Ni4Pt (No. 74); r²SCAN; largest site-resolved magnetic moment 0.91 μ_B; spontaneous magnetization 0.69 T; unsigned degree of spin polarisation at E_F 78 %; energetic preference for ferromagnetism over the lowest-lying alternative ordering 44 meV per magnetic atom
tetrataenite (FeNi); r²SCAN; largest site-resolved magnetic moment 2.95 μ_B; spontaneous magnetization 1.84 T; unsigned degree of spin polarisation at E_F 55 %; energetic preference for ferromagnetism over the lowest-lying alternative ordering 136 meV per magnetic atom [experiment: Fe0.5Ni0.5 (alloy, Fm-3m): ordered moment = 2.6 μB (for Fe, neutron diffraction and magnetometry); FeNi (Fm-3m): saturation magnetisation = 1.6 T (300 K, saturation flux density, quasi-static)]
double perovskite Ca2CrO6W; r2SCAN+U; largest site-resolved magnetic moment 2.36 μ_B; spontaneous magnetization 0.00 T; energetic preference for ferromagnetism over the lowest-lying alternative ordering -32 meV per magnetic atom
DyGeTi (No. 129); r²SCAN (remark: 4f moments left out); largest site-resolved magnetic moment 0.74 μ_B; spontaneous magnetization 0.09 T; unsigned degree of spin polarisation at E_F 31 %; energetic preference for ferromagnetism over the lowest-lying alternative ordering 6 meV per magnetic atom [experiment: ordered moment = 9.4 μB (for Dy, give or take 0.2, at 2 K, by neutron diffraction, on a powder)]
La6O12Ta (No. 148); r2SCAN+rVV10; largest site-resolved magnetic moment 0.15 μ_B; spontaneous magnetization 0.04 T; unsigned degree of spin polarisation at E_F 100 %; energetic preference for ferromagnetism over the lowest-lying alternative ordering 11 meV per magnetic atom
Ca2IrO4 (No. 189); r²SCAN (remark: the magnetic order is undecided); largest site-resolved magnetic moment 0.45 μ_B; spontaneous magnetization 0.05 T; unsigned degree of spin polarisation at E_F 41 %; energetic preference for ferromagnetism over the lowest-lying alternative ordering -4 meV per magnetic atom
LaPtO3 (Pbcm); r²SCAN; largest site-resolved magnetic moment 0.40 μ_B; spontaneous magnetization 0.00 T; energetic preference for ferromagnetism over the lowest-lying alternative ordering -5 meV per magnetic atom
MgO5V2 (No. 63); r2SCAN+U; largest site-resolved magnetic moment 0.70 μ_B; spontaneous magnetization 0.00 T; energetic preference for ferromagnetism over the lowest-lying alternative ordering -3.2 meV per magnetic atom
MnVOF5·4H2O (No. 4); r2SCAN+U+rVV10 (remark: the magnetic order is undecided); largest site-resolved magnetic moment 4.09 μ_B; spontaneous magnetization 0.00 T; energetic preference for ferromagnetism over the lowest-lying alternative ordering -1 meV per magnetic atom
La4OSn2 (No. 139); r²SCAN; largest site-resolved magnetic moment 0.18 μ_B; spontaneous magnetization 0.08 T; unsigned degree of spin polarisation at E_F 46 %
O32OsSr16V7 (No. 47); r2SCAN+U (remark: the magnetic order is undecided); largest site-resolved magnetic moment 1.18 μ_B; spontaneous magnetization 0.02 T
B2Fe6Ga (No. 71); r²SCAN; largest site-resolved magnetic moment 2.64 μ_B; spontaneous magnetization 1.79 T; unsigned degree of spin polarisation at E_F 34 %; energetic preference for ferromagnetism over the lowest-lying alternative ordering 109 meV per magnetic atom
CoGa2 (P4/mmm); r²SCAN (remark: the magnetic order is undecided); largest site-resolved magnetic moment 0.07 μ_B; spontaneous magnetization 0.02 T; unsigned degree of spin polarisation at E_F 4 %; energetic preference for ferromagnetism over the lowest-lying alternative ordering 0.0 meV per magnetic atom
V2O3 (C2/c); r2SCAN+U+rVV10 (remark: the magnetic order is undecided); largest site-resolved magnetic moment 1.45 μ_B; spontaneous magnetization 0.00 T [experiment: ordered moment = 1.2 μB (for V, at a low temperature, by neutron diffraction, on a powder and single crystals)]
Mn3O6W (No. 146); r²SCAN; largest site-resolved magnetic moment 4.09 μ_B; spontaneous magnetization 0.00 T; energetic preference for ferromagnetism over the lowest-lying alternative ordering -64 meV per magnetic atom [experiment: ordered moment = 4.4 μB (Ni3TeO6-type, for Mn, 5 K, neutron powder diffraction)]
Cu15Ge8Mg8NbTe32 (No. 82); r2SCAN+rVV10 (remark: the magnetic order is undecided); largest site-resolved magnetic moment 0.78 μ_B; spontaneous magnetization 0.01 T; unsigned degree of spin polarisation at E_F 2 %; energetic preference for ferromagnetism over the lowest-lying alternative ordering 0.0 meV per magnetic atom
Mn2RuSn3 (No. 65); r²SCAN; largest site-resolved magnetic moment 3.56 μ_B; spontaneous magnetization 0.00 T; unsigned degree of spin polarisation at E_F 0.00 %; energetic preference for ferromagnetism over the lowest-lying alternative ordering -54 meV per magnetic atom
F6Li2W (No. 162); r2SCAN+U (remark: the magnetic order is undecided); largest site-resolved magnetic moment 0.97 μ_B; spontaneous magnetization 0.24 T; energetic preference for ferromagnetism over the lowest-lying alternative ordering 0.0 meV per magnetic atom
Mg24MnNi7O32 (No. 221); r2SCAN+U; largest site-resolved magnetic moment 4.13 μ_B; spontaneous magnetization 0.06 T; energetic preference for ferromagnetism over the lowest-lying alternative ordering -135 meV per magnetic atom
Co5Ru11 (P4/mmm); r²SCAN; largest site-resolved magnetic moment 2.26 μ_B; spontaneous magnetization 1.28 T; unsigned degree of spin polarisation at E_F 23 %; energetic preference for ferromagnetism over the lowest-lying alternative ordering 14 meV per magnetic atom
C3NiU2 (No. 62); r²SCAN; largest site-resolved magnetic moment 1.28 μ_B; spontaneous magnetization 0.00 T; unsigned degree of spin polarisation at E_F 0.00 %; energetic preference for ferromagnetism over the lowest-lying alternative ordering -27 meV per magnetic atom
Al3Co4Fe (No. 123); r²SCAN (remark: the magnetic order is undecided); largest site-resolved magnetic moment 3.04 μ_B; spontaneous magnetization 0.70 T; unsigned degree of spin polarisation at E_F 45 %; energetic preference for ferromagnetism over the lowest-lying alternative ordering -1 meV per magnetic atom
Mn4RhS8 (C2/m); r²SCAN; largest site-resolved magnetic moment 3.63 μ_B; spontaneous magnetization 0.00 T; energetic preference for ferromagnetism over the lowest-lying alternative ordering -50 meV per magnetic atom
C40 Si2V; r²SCAN (remark: the magnetic order is undecided); largest site-resolved magnetic moment 0.18 μ_B; spontaneous magnetization 0.06 T; unsigned degree of spin polarisation at E_F 16 %; energetic preference for ferromagnetism over the lowest-lying alternative ordering 1 meV per magnetic atom
GaSc4Te (No. 62); r2SCAN+rVV10 (remark: the magnetic order is undecided); largest site-resolved magnetic moment 0.32 μ_B; spontaneous magnetization 0.05 T; unsigned degree of spin polarisation at E_F 6 %; energetic preference for ferromagnetism over the lowest-lying alternative ordering -7 meV per magnetic atom
Y12Ni6Ag (Im-3); r²SCAN; largest site-resolved magnetic moment 0.18 μ_B; spontaneous magnetization 0.09 T; unsigned degree of spin polarisation at E_F 19 %
Ca4NbO32V8Zr3 (No. 121); r²SCAN; largest site-resolved magnetic moment 0.38 μ_B; spontaneous magnetization 0.00 T; energetic preference for ferromagnetism over the lowest-lying alternative ordering -3 meV per magnetic atom
FeRu2Sn (No. 225); r²SCAN; largest site-resolved magnetic moment 3.35 μ_B; spontaneous magnetization 0.86 T; unsigned degree of spin polarisation at E_F 8 %; energetic preference for ferromagnetism over the lowest-lying alternative ordering 133 meV per magnetic atom [experiment: ordered moment = 3.16 μB (for Fe, 15 K, neutron powder diffraction), saturation moment per atom = 0.825 μB (Heusler, 77 K, in a field of 7 kOe)]
GdCoSi (Pnma); r²SCAN; largest site-resolved magnetic moment 7.06 μ_B; spontaneous magnetization 0.00 T; unsigned degree of spin polarisation at E_F 0.00 %
rock salt EuTe (No. 225); r2SCAN+rVV10; largest site-resolved magnetic moment 6.89 μ_B; spontaneous magnetization 1.18 T; unsigned degree of spin polarisation at E_F 99 %; energetic preference for ferromagnetism over the lowest-lying alternative ordering 11 meV per magnetic atom [experiment: ordered moment = 6.94 μB (NaCl type, for Eu, extrapolated to 0 K)]
F6Hg2Ni2O (No. 227); r2SCAN+rVV10; largest site-resolved magnetic moment 1.70 μ_B; spontaneous magnetization 0.00 T; energetic preference for ferromagnetism over the lowest-lying alternative ordering -24 meV per magnetic atom
B3C2Pu2 (No. 65); r²SCAN; largest site-resolved magnetic moment 4.43 μ_B; spontaneous magnetization 0.00 T; unsigned degree of spin polarisation at E_F 0.00 %; energetic preference for ferromagnetism over the lowest-lying alternative ordering -126 meV per magnetic atom